Simulation summary

wurtzite MgTe (P63mc) / PBE0@PBE / theoretical smallest direct gap 3.820 eV; vs experimental value: band gap 3.49 eV (β, wurtzite, direct)
rhombohedral CsNiP3O9 (R3) / MACE-MPA-0 (machine-learned potential) / isotropic shear modulus μ (Hill approximation) 30.21 GPa / isotropic Young's modulus in the Voigt–Reuss–Hill (VRH) scheme 74.02 GPa / elastic stiffness constant C11 79.32 GPa / elastic stiffness constant C12 32.89 GPa / elastic stiffness constant C13 19.73 GPa / elastic stiffness constant C33 100.6 GPa
BaNi2PAs (I4mm), -0.5% biaxial strain in the (001) plane / DFT-PBEsol / strain-induced change in total energy 0.327 meV/atom / average in-plane normal stress (+ tensile, − compressive) -0.404 GPa
hexagonal Ni2Ge (P6_3/mmc), at 9 GPa / PBE+SOC / average DOS within approximately ±0.2 eV of the Fermi level 0.568 states/eV per atom
tetragonal CsPbBr2Cl (P4/mmm), +2% biaxial strain in the (110) plane / PET-MAD-S 1.6 (machine-learned potential) / volume per atom 41 A^3/atom
orthorhombic ordered GaTe0.5S0.5 (Ima2), +0.75% biaxial strain in the (001) plane / DFT-PBE / lattice parameter a 6.391 Å / lattice parameter b 7.653 Å / lattice parameter c 8.662 Å / D_calc 4.689 g/cm3 / mean nearest-neighbour (NN) spacing 2.625 Å / shortest S–neighbor distance in the first coordination shell 2.338 Å
rhombohedral Zn2SnSiO6 (R3), +3% biaxial strain in the (11-20) plane / DFT-r2SCAN / CBM effective mass 0.26 m_e
hexagonal Nb6AlSiC4 (P-6m2), +4.5% shear strain between [11-20] and [1-100] / DFT-PBEsol / mean nearest-neighbour (NN) spacing 2.265 Å / shortest C–neighbor distance in the first coordination shell 2.145 Å / longest center-to-vertex distance in the C coordination polyhedron 2.243 Å
Nb4AlC3 MAX phase, -1.5% biaxial strain in the (11-20) plane / PET-OMAD-S (machine-learned potential) / volume per atom 12 A^3/atom
rhombohedral HgZnSSe (R3m), -1.2% uniaxial strain along [0001] / DFT-PBEsol (remark: without LO-TO splitting) / highest optical phonon frequency at Γ 273 cm-1
NiCu (Fdd2) / RPBE (remark: doubtful) / average DOS within approximately ±0.4 eV of the Fermi level 1.049 states/eV per atom / spin polarisation in the vicinity of the Fermi level -39.52 %
hexagonal VMoN2 (P-6m2), -0.5% biaxial strain in the (0001) plane / DFT-PBEsol / volume per atom 9 A^3/atom
hexagonal WMoS2Se2 (P-6m2), +1.5% biaxial strain in the (0001) plane / GFN1-xTB (tight binding) (remark: doubtful: it relaxed to a cell whose proportions differ from the given one's by over 8%; without LO-TO splitting) / highest optical phonon frequency at Γ 390 cm-1
ZnB2CSi (Pmn21), +2.4% uniaxial strain along [100] / DFT-PBEsol / average DOS within approximately ±0.2 eV of the Fermi level 0.111 states/eV per atom / strain-induced change in total energy 5.586 meV/atom / uniaxial stress σ (positive in tension) 5.932 GPa
tetragonal ordered Hf0.25Zr0.75N (P4/mmm) / SevenNet-l3i5 (machine-learned potential) / volume per atom 12 A^3/atom
TiTe2, ultrathin sheet / DFT-PBEsol (remark: doubtful) / mean nearest-neighbour (NN) spacing 2.743 Å
orthorhombic Sr5Mn14B6C4 (Fmmm) / DFT-PBE / formation energy 0.1 eV atom⁻¹
trigonal Zr2GeO6 (P-3m1) / DFT-PBE / formation energy -2.5 eV atom⁻¹
L12 ScPt3 (Pm-3m) / DFT-PBEsol / volume per atom 15 A^3/atom; vs experimental value: volume 15.50 Å³/atom (diffraction)
rhombohedral Bi2Te3 (R-3m), +1.5% biaxial strain in the (0001) plane / GFN1-xTB (tight binding) / volume per atom 30 A^3/atom; vs experimental value: unstrained Bi2Te3 (R-3m): volume 33.87 Å³/atom (diffraction)
rhombohedral Ta5Al2C3 (R-3m), -2% biaxial strain in the (0001) plane / DFT-PBE / volume per atom 13 A^3/atom
cubic Hf4Ni7Ge6 (Im-3m) / MACE-MPA-0 (machine-learned potential) / K_0 156 GPa
monoclinic CrI2 (P2_1), -1% uniaxial strain along [100] / DFT (LDA) / magnetization M 0.0 μ_B/atom
cubic MnSe2 (Pa-3) / DFT-r2SCAN (remark: doubtful: it includes the strain energy of another functional's geometry) / formation energy -0.3 eV atom⁻¹
Sn3Se2Te (I4/mmm), -1% biaxial strain in the (100) plane / PET-MAD-S 1.6 (machine-learned potential) / strain-induced change in total energy 1.559 meV/atom / average in-plane normal stress (+ tensile, − compressive) -0.852 GPa
orthorhombic MgSiN2 (Pna21) / PBE0 / theoretical VBM–CBM gap 6.3 eV; vs experimental value: band gap 5.6 eV (X-ray emission and absorption)
hexagonal CoSe (P6_3/mmc), at 4 GPa / DFT-PBEsol / volume per atom 14 A^3/atom; vs experimental value: CoSe (P63/mmc) at ambient pressure: volume 15.12 Å³/atom (diffraction)
orthorhombic KYCuO3 (Imm2) / DFT-PBEsol / D_calc 5.051 g/cm3 / mean nearest-neighbour (NN) spacing 2.049 Å / lattice parameter a 3.371 Å / lattice parameter b 3.904 Å / lattice parameter c 11.97 Å / average first-shell bond length around the Y site 2.110 Å
monoclinic Zr2WAlN4 (Cm) / r²SCAN+rVV10 (remark: doubtful: the average over energy may be far from the value at the Fermi level itself, and can even change the other way) / average DOS within approximately ±0.2 eV of the Fermi level 0.257 states/eV per atom
trigonal Ge2Sc2Te5 (P-3m1), +1.5% uniaxial strain along [0001] / DFT (LDA) / theoretical VBM–CBM gap 0.4 eV
tetragonal In3PAs2 (I-4m2) / optB88-vdW (remark: without LO-TO splitting) / highest optical phonon frequency at Γ 286 cm-1
orthorhombic PdSn4 (Ccce) / DFT-r2SCAN / lattice parameter a 6.467 Å / lattice parameter b 11.61 Å / lattice parameter c 6.447 Å / D_calc 7.978 g/cm3 / mean nearest-neighbour (NN) spacing 2.805 Å / shortest Sn–neighbor distance in the first coordination shell 2.805 Å; vs experimental value: a = 6.441 Å (298 K, Bond X-ray diffractometry, on the paper's own axes)